Computed values

Formula; Symmetry; Case; Theory; Remark; Result; measured
K2NaNb3S9; P3m1; -; PBE; -; average volume per atom 24.0 Å³/atom; -
In8AlGaP6As4; P1; -; PBE+D3(BJ); -; In4GaP3As2–In4AlP3As2 mixing energy (Cm endmembers as reference) 0.212 meV/atom; -
chalcopyrite CuInS2; I-42d; (110) surface, 7.8 Å film; PET-OMat-S (machine-learned potential); -; surface energy σ 0.40 J m-2; -
orthorhombic nickel monosilicide; Pnma; -; PBE; -; "lattice parameter a 5.197 Å; lattice parameter b 3.341 Å; cell length c 5.631 Å; ρ_calc 5.896 g cm⁻³; mean nearest-neighbor separation 2.288 Å; smallest interatomic separation 2.288 Å"; a = 5.178, b = 3.331 Å (orthorhombic Pnma, Pnma setting, powder XRD, on the paper's own axes), density 5.92 g/cm³
CuAu-ordered AlGaAs2; -; -; WC; doubtful: it includes the strain energy of another functional's geometry; AlAs–GaAs mixing energy (F-43m endmembers as reference) 4.068 meV/atom; -
2H-gallium(II) sulfide; -; two-dimensional structure, number of layers: 4; PBE+D3(BJ); -; energy of cleavage 0.31 J m-2; -
rhombohedral KNbO3; R3m; Ir substituting for Nb, 1 in 9; PBEsol; doubtful; energy of substitution 7.68 eV; -
perovskite rubidium manganese fluoride; Pm-3m; -; PBE+U; -; largest single-site spin moment (m_max) 4.665 Bohr magnetons; -
SrPbLa4O8; Amm2; -; MACE-MPA-0 (machine-learned potential); -; average volume per atom 17.9 Å³/atom; -
Sn2GeSe6; C2/m; two-dimensional structure, number of layers: 2; PBE+D3; -; electron affinity χ 5.52 eV; -
fct PtFe(110) surface; -; 9.5 Å slab; PBEsol; -; vacuum work function 5.00 eV; -
Al2Cu; Immm; (001) surface, 8.3 Å film; EAM (force field); -; surface energy σ 1.11 J m-2; -
aluminum antimonide (AlSb); -; -; GW (G₀W₀@PBE); -; theoretical bandgap energy 1.64 eV; band gap 1.6 eV (zincblende, 0 K)
rock-salt ZrC; Fm-3m; (001) surface, 18.8 Å film; PBEsol; -; electronic density of states near the Fermi level (within about 0.2 eV) 0.139 states/eV per atom; -
Al7Ga; Fm-3m; -; PBEsol; -; theoretical bandgap energy 0.00 eV; -
BaSbBr(010) surface; Fdd2; 5.1 Å slab; PW91; -; electron affinity χ 2.68 eV; -
Mg2CdZn2O5; R3m; neutral Zn vacancy (site 1 of 2), 30-atom cell, from the pure elements; PBEsol; -; E_f 5.83 eV; -
Cd2ZnTe3; P3m1; neutral vacancy on the Zn sublattice (site 2 of 2), supercell size: 36 atoms, reference: pure elements; SevenNet-0 (machine-learned potential); -; E_f 1.57 eV; -
NiAs-type chromium antimonide(10-10) surface; -; 13.5 Å slab; AM05; -; theoretical bandgap energy 0.00 eV; bulk CrSb (P63/mmc): band gap 0 eV (metallic, no gap)
rock-salt yttrium phosphide; -; -; PBE; -; "Hill shear modulus 58.93 GPa; isotropic Young's modulus in the Voigt–Reuss–Hill (VRH) scheme 143.8 GPa; elastic constant C11 199.8 GPa; elastic constant C12 28.58 GPa; elastic constant C44 45.72 GPa; ν (Hill average) 0.220"; -
Sn3GeSi2N8; Pm; -; PBEsol; doubtful; formation energy -0.28 eV/atom; -
magnesium sulfide (MgS); P6_3mc; neutral vacancy on the Mg sublattice (site 2 of 4), 48-atom host supercell; revPBE; -; "theoretical width of the largest electronic gap close to EF 3.161 eV; theoretical occupied-unoccupied gap 0.065 eV"; -
PbSnOF2(100) surface; Pmmn; 15.9 Å slab; PBE+D3; doubtful: it includes the strain energy of another functional's geometry; surface energy σ 0.41 J m-2; -
ZnHgSTe; P3m1; neutral vacancy on the Hg sublattice, 36-atom host supercell; PBE+D4; -; theoretical occupied-unoccupied gap 0.000 eV; -